Calculations on Ga2Al2AsSb3 in R3m (-0.75% uniaxial strain along [0001]) with r²SCAN yield a volume per atom of 27 Å3/atom.
Calculations on TiW2NbO8 in Pmmm with MACE-MPA-0 (machine-learned potential) (remark: doubtful: it relaxed to a cell whose proportions differ from the given one's by over 8%; without LO-TO splitting) yield a highest-frequency Γ mode without LO–TO splitting of 614 cm^-1.
Calculations on C4Nb3Ta in R-3m with r²SCAN yield a volume per atom of 11 Å3/atom.
With PBEsol, we obtain for CCa2OSr in P3m1 a formation energy from the elements of -0.8 eV per atom.
With PBEsol, we obtain for O4TiZr in P2/c (-1.2% biaxial strain parallel to (001)) a cell parameter a of 5.411 angstrom, a cell length b of 5.428 angstrom, a length of lattice vector c of 5.830 angstrom, a theoretical density of 4.426 g/cc, an average nearest-neighbor distance of 1.932 angstrom and a shortest bond length from Zr to its first coordination sphere of 2.035 angstrom. When unstrained O4TiZr (orthorhombic, Pbcn) is measured, the density is 5.06 g/cm³.
With PBEsol, we obtain for As2Ga3InN2 in Pm (+1% uniaxial deformation along [010]) a density of states N(E) averaged over approximately E_F ± 0.2 eV of 0.127 states/eV per atom.
Calculations on CuIrTi6 in Pm-3 with PBE yield a density of states N(E) averaged over approximately E_F ± 0.2 eV of 1.332 states/eV per atom.
With PBEsol, we obtain for B2 ScAl in Pm-3m (+1.2% biaxial strain in the (001) plane) a volume per atom of 19 Å3/atom.
With PET-OMat-S+D3(BJ) (machine-learned potential), we obtain for AgHf2IrSn2 in R3m a c44 of 46.21 GPa, a Poisson's ratio from the Hill-averaged bulk and shear moduli of 0.319, a v_L (polycrystal) of 4.077 km s⁻¹, a polycrystalline shear wave velocity of 2.103 km s⁻¹ and a Debye temperature from elastic wave velocities of 252.3 K.
With r²SCAN, we obtain for Mo5N8W3 in P-3m1 (P = 12 GPa) a volume strain ε_V of -2.934 %.
With TASK, we obtain for CdSe4Zn3 in P3m1 (at the lattice parameters of CdZn3S4) a calculated bandgap of 2.7 eV. In experiments on CdSe4Zn3 (alloy, F-43m), the band gap is 2.46 eV (film, 15 K, photoluminescence).
Calculations on HfMoN2 in P-3m1 (+2.25% uniaxial strain along [1-100]) with PET-OMAD-S (machine-learned potential) yield an E_strained − E_unstrained of 5.085 meV/atom and an axial stress under uniaxial loading (tensile positive) of 6.696 GPa.
With PBEsol, we obtain for HfO4Ta in P2_1/c an average Ta-site bond length (6 nearest neighbors) of 2.032 angstrom.
Calculations on NaHgAs3O6 in R3 with PBEsol yield a calculated minimum direct energy gap of 1.789 eV.
With PBEsol, we obtain for InO6Sr2Ta in I4/m a static ε_r of 27.
Calculations on O4SiSn in Cmmm (P = 3 GPa) with r²SCAN yield a calculated minimum direct energy gap of 3.013 eV.